With PBE, we obtain for Ba2Ta4O11 [Pm] a site magnetic moment (max.) of 0.31 μB, a magnetization of 0.00 T, a magnitude of the spin polarisation of the Fermi-level density of states of 0.0 % and an energetic preference for ferromagnetism over the lowest-lying alternative ordering of -12 meV per magnetic atom.

With PBE, we obtain for UTc2Sn [Fm-3m] a site magnetic moment (max.) of 0.87 μB, a magnetization of 0.10 T, a magnitude of the spin polarisation of the Fermi-level density of states of 62 % and an energetic preference for ferromagnetism over the lowest-lying alternative ordering of 0.0 meV per magnetic atom.

Calculations on trigonal SrFe2O6 [No. 162] with r²SCAN yield a site magnetic moment (max.) of 2.30 μB, a magnetization of 0.00 T and an energetic preference for ferromagnetism over the lowest-lying alternative ordering of -105 meV per magnetic atom.

In the lab, BaFe2O4 (gamma, stuffed tridymite, orthorhombic Cmc2_1, Cmc21) shows an ordered moment of 3.74 μB (for Fe, 300 K, neutron powder diffraction). Calculations on monoclinic BaFe2O4 [No. 9] with r2SCAN+U yield a site magnetic moment (max.) of 3.69 μB, a magnetization of 0.00 T and an energetic preference for ferromagnetism over the lowest-lying alternative ordering of -319 meV per magnetic atom.

With PBE, we obtain for hexagonal Ti2CrIr3Ga3 [No. 193] a site magnetic moment (max.) of 2.70 μB, a magnetization of 0.00 T, a magnitude of the spin polarisation of the Fermi-level density of states of 0.0 % and an energetic preference for ferromagnetism over the lowest-lying alternative ordering of -320 meV per magnetic atom.

Calculations on hexagonal ScHfFe4 [No. 186] with r²SCAN yield a site magnetic moment (max.) of 2.54 μB, a magnetization of 0.95 T, a magnitude of the spin polarisation of the Fermi-level density of states of 28 % and an energetic preference for ferromagnetism over the lowest-lying alternative ordering of 95 meV per magnetic atom.

Calculations on tetragonal Rb3RuO4 [No. 121] with r²SCAN yield a site magnetic moment (max.) of 0.48 μB, a magnetization of 0.00 T and an energetic preference for ferromagnetism over the lowest-lying alternative ordering of -2 meV per magnetic atom.

With r2SCAN+U, we obtain for monoclinic MnFeF6 [No. 15] a site magnetic moment (max.) of 4.04 μB, a magnetization of 0.00 T and an energetic preference for ferromagnetism over the lowest-lying alternative ordering of -46 meV per magnetic atom.

With r²SCAN, we obtain for cubic MgCr2S4 [No. 227] a site magnetic moment (max.) of 2.80 μB, a magnetization of 0.53 T and an energetic preference for ferromagnetism over the lowest-lying alternative ordering of 9 meV per magnetic atom.

With r²SCAN, we obtain for orthorhombic Cu7O8 [No. 71] a site magnetic moment (max.) of 0.72 μB, a magnetization of 0.08 T, a magnitude of the spin polarisation of the Fermi-level density of states of 15 % and an energetic preference for ferromagnetism over the lowest-lying alternative ordering of -25 meV per magnetic atom.

With r2SCAN+U, we obtain for triclinic Ac2MnFeO6 [No. 2] a site magnetic moment (max.) of 3.28 μB, a magnetization of 0.65 T and an energetic preference for ferromagnetism over the lowest-lying alternative ordering of 36 meV per magnetic atom.

Calculations on triclinic BaMo(BO3)2 [No. 2] with r2SCAN+U yield a site magnetic moment (max.) of 1.13 μB, a magnetization of 0.00 T and an energetic preference for ferromagnetism over the lowest-lying alternative ordering of -3 meV per magnetic atom.